fcc Cu; LDA; mean density of states in a window of roughly ±0.2 eV centred on EF 0.301 states/eV per atom; Fermi velocity averaged over the Fermi surface 10.83 10⁵ m/s
cubic Al3InAs4 (aluminum indium arsenide) [P-43m], +1% axial strain along [110] at fixed cross-section; MACE-MPA-0+D3(BJ) (machine-learned potential); strain energy 0.972 meV per atom; σ (uniaxial, tension positive) 1.280 GPa
CrB-type NiB; PBEsol; average volume per atom 7.8 Å³/atom; vs expt.: volume = 8.02 Å³/atom (diffraction)
tetragonal MgLu2O4 (magnesium lutetium oxide) [I4/mmm], at 6 GPa; LDA; lattice parameter a 3.625 Å; lattice parameter c 11.21 Å; crystal density 9.886 g/cc; avg. NN distance rNN 1.946 Å; shortest O–X distance (X in the first shell) 1.812 Å; first-shell O bond distance (max.) 2.056 Å
tetragonal CrPdCuAs (chromium palladium copper arsenide) [I4_1/amd]; PBE; maximum local spin moment 2.840 μ_B
tetragonal K2TaSbO6 [P4/mmm], +3% strain applied along the [110] axis; rSCAN; calculated direct band gap 1.683 eV
trigonal YGaN2 (yttrium gallium nitride) [P-3m1]; HSE06; calculated direct band gap 1.672 eV
tetragonal SrZrO3 (strontium zirconium oxide) [P4mm]; PBEsol; calculated direct band gap 3.620 eV
CdGa2O4 [I-4]; PBEsol; formation energy per atom -1.63 eV atom⁻¹; vs expt.: CdGa2O4 (cubic): formation enthalpy = -1355.6 kJ/mol (298 K)
W2SeTe3, nanosheet, uniaxial ΔL/L0 = +3% along the in-plane direction orthogonal to a shortest lattice vector; r²SCAN (remark: doubtful); ionization potential (IP) 4.83 eV
rhombohedral RuCo3Si4 (ruthenium cobalt silicide) [R3], ε_biax = +4.5% in the (10-10) plane, all other strains zero; PBEsol; calculated bandgap energy 0.00 eV
rhombohedral Sc2InAl2N5 (scandium indium aluminum nitride) [R-3m], +1.5% shear, axes [11-20] and [1-100]; PBE; directionally averaged hole effective mass (harmonic mean) 0.630 m₀; strain energy 1.052 meV per atom; tangential stress 2.120 GPa